1. orthorhombic AuPtCd₂Pb₂ (F222): SevenNet-l3i5 (machine-learned potential) (remark: without LO-TO splitting) ω_max(Γ) 150 cm⁻¹
2. Cd3Se2Te (Cmc21), -3.6% uniaxial strain along [100], other dimensions held: PET-OMAD-S+D3(BJ) (machine-learned potential) (remark: without LO-TO splitting) ω_max(Γ) 214 cm⁻¹
3. monoclinic Al₄As₃Sb (Cm): PBEsol (remark: without LO-TO splitting) ω_max(Γ) 366 cm⁻¹
4. orthorhombic SnGeO₄ (Cmmm): PBE (remark: without LO-TO splitting) ω_max(Γ) 727 cm⁻¹
5. θ-TaN (P-6m2), +1% biaxial strain in the (0001) plane: PBE (remark: without LO-TO splitting) ω_max(Γ) 519 cm⁻¹
6. tetragonal PbTiO3 (P4mm): PBEsol (remark: without LO-TO splitting) ω_max(Γ) 659 cm⁻¹ [lab value: highest zone-centre phonon = 626.8 cm⁻¹ (tetragonal perovskite, ceramic, 300 K, unpolarised Raman)]
7. cubic Y₂MnSe₄ (Fd3̄m), using the Y₂ZnSe₄ cell parameters: MACE-MPA-0 (machine-learned potential) (remark: without LO-TO splitting) ω_max(Γ) 235 cm⁻¹
8. orthorhombic NaLiC₂ (Imm2), (010)-plane biaxial strain: +2%: PET-OMAD-S (machine-learned potential) (remark: without LO-TO splitting) ω_max(Γ) 1870 cm⁻¹
9. stannite Cu₂HgSiTe₄ (I4̄2m): r2SCAN (remark: without LO-TO splitting) ω_max(Γ) 352 cm⁻¹
10. rock-salt YAs, using the YP cell parameters: PBEsol (remark: without LO-TO splitting) ω_max(Γ) 220 cm⁻¹
11. Ga₂TeSe, ultrathin sheet: PBE (remark: without LO-TO splitting) ω_max(Γ) 279 cm⁻¹
12. tetragonal InGaN₂ (P4̄m2), +1.5% uniaxial deformation along [001]: PBEsol (remark: without LO-TO splitting) ω_max(Γ) 613 cm⁻¹